Computed values

Within DFT-HSE06, tetragonal HfZrTi₂O₈ [I4̄m2, No. 119] is found to have a calculated band gap of 5.03 eV.
orthorhombic lithium metasilicate(110) surface [Cmc2₁, No. 36] (film 14.0 angstroms in thickness) was studied in PBEsol+D3, where its calculated band gap equals 4.36 eV.
triclinic Ga₆AlInO₁₂ [P1, No. 1] was studied in HSE06@PBE, where its calculated band gap equals 3.91 eV.
Within DFT-PBE, monoclinic AlGa₃NAs₃ [Cm, No. 8] is found to have a calculated band gap of 0.20 eV.
rhombohedral NaHFCl(112̄0) surface [R3m, No. 160] (film 10.2 angstroms in thickness) was studied in DFT-r2SCAN, where its calculated band gap equals 5.61 eV.
Experimentally, bulk SnO2 (P42/mnm) has a band gap of 3.59 eV. Within GLLB-SC, the (001) surface of rutile SnO2 [P42/mnm] (6.4 Å film) is found to have a calculated band gap of 3.18 eV.
Measurements on bulk Cu2O (cuprite, Pn-3m) find a band gap of 2.17 eV. Within DFT-HSE06, cubic cuprous oxide(111) surface [Pn3̄m, No. 224] (film 7.3 angstroms in thickness) is found to have a calculated band gap of 2.00 eV.
Experimentally, bulk AlAs (sphalerite, F-43m) has a band gap of 2.23 eV (298 K). Within DFT-PBE, B8 aluminum arsenide(112̄0) surface (film 5.6 angstroms in thickness) is found to have a calculated band gap of 0.00 eV.
Within DFT-PBEsol, hexagonal MoSn₂(0001) surface [P6₂22, No. 180] (film 7.4 angstroms in thickness) is found to have a calculated band gap of 0.00 eV.
In the lab, bulk HfSe2 (P-3m1) shows a band gap of 1.1 eV. A nanosheet of 1T-hafnium diselenide [P3̄m1, No. 164] (2-layer) was studied in DFT-PBEsol, where its calculated band gap equals 0.38 eV.
As measured, bulk LiNbO3 (trigonal, R3c) has a band gap of 4.2 eV (single crystal). Within r2SCAN+D3(BJ), the (10-11) surface of ilmenite-type LiNbO3 [R-3] (8.7 Å film) is found to have a calculated band gap of 4.10 eV.
Within HSE06@PBE, HfZr3S8 [P-3m1] is found to have a calculated band gap of 1.59 eV.
In experiments on Ta2Se (P4/nmm), the band gap is 0 eV (a metal, no gap). Within DFT-r2SCAN, tetragonal Ta₂Se [P4/nmm, No. 129] is found to have a calculated band gap of 0.00 eV.
Experimentally, RuSi (P213) has a band gap of 0.31 eV (activated resistivity). CsCl-type ruthenium monosilicide was studied in PW91, where its calculated band gap equals 0.00 eV.
When Si0.5Ge0.5 (alloy, amorphous) is measured, the optical gap is 1.43 eV (film, hydrogenated a-Si,Ge:H, about 50 at.% Ge, magnetron sputtered, Tauc plot). 2H-Si₀.₅Ge₀.₅(101̄0) surface (H-terminated 16.9 Å slab) was studied in DFT-PBEsol, where its calculated band gap equals 0.53 eV.
A nanosheet of Sc₂SeTeS was studied in DFT-HSE06, where its calculated band gap equals 1.37 eV.
Within HSE06@PBE, rhombohedral ordered Mg₀.₅Cd₀.₅Te(112̄0) surface [R3m, No. 160] (film 9.2 angstroms in thickness) is found to have a calculated band gap of 2.60 eV.
antifluorite rubidium sulfide(111) surface (film 13.6 angstroms in thickness) was studied in DFT-PBE, where its calculated band gap equals 1.76 eV.
The (010) surface of TiMoP2 [Imm2] (9.8 Å film) was studied in DFT-r2SCAN, where its calculated band gap equals 0.00 eV.
Experimentally, HgSe (F-43m) has a band gap of 0.0 eV (zero-gap material). tiemannite (mercury selenide) was studied in r2SCANh, where its calculated band gap equals 0.30 eV.
When PtO2 (P-3m1) is measured, the band gap is 1.3 eV (film, optical). Within vdW-DF-cx, a nanosheet of alpha-platinum dioxide [P6₃mc, No. 186] (2-layer) is found to have a calculated band gap of 1.49 eV.
A (110)-oriented film of indium (≈13 Å thick, In → Ta substitution at the outermost In sites) was studied in DFT-PBEsol, where its calculated band gap equals 0.00 eV.
Within DFT-PBE, tetragonal CaCdF₄ [P4/mmm, No. 123] is found to have a calculated band gap of 4.04 eV.
Experiment gives bulk MnAlGe (P4/nmm) a band gap of 0 eV (metallic, no gap). Within DFT (LDA), Cu2Sb-type manganese aluminum germanide(100) surface [P4/nmm, No. 129] (film 3.8 angstroms in thickness) is found to have a calculated band gap of 0.00 eV.
The (110) surface of TiAuCu2 [P4/mmm] (8.9 Å film) was studied in DFT-PBEsol, where its calculated band gap equals 0.00 eV.
Within PBE+D3, orthorhombic SnGe₂(010) surface [Imm2, No. 44] (H-terminated 19.3 Å slab) is found to have a calculated band gap of 0.00 eV.
Within WC, the (010) surface of HfTaNbC3 [Imm2] (9.0 Å film) is found to have a calculated band gap of 0.00 eV.
Within HSEsol, trigonal Cd₃Hg₃S₃Te₂Se [P31m, No. 157] is found to have a calculated band gap of 0.22 eV.
As measured, MoSeS (P3m1) has a band gap of 1.96 eV (film, 1 layer, 13 K, scanning tunnelling spectroscopy). Within HSE06@PBE, a sheet of MoSeS [P-3m1] (1 layer) is found to have a calculated band gap of 2.26 eV.
Within HSE06@PBE, NaAgClBr [R3m] is found to have a calculated band gap of 3.62 eV.
monoclinic YGaAlN₃ [Cm, No. 8] was studied in DFT-PBE, where its calculated band gap equals 2.42 eV.
Y2AsPO8 [I-4m2] was studied in DFT-r2SCAN, where its calculated band gap equals 5.12 eV.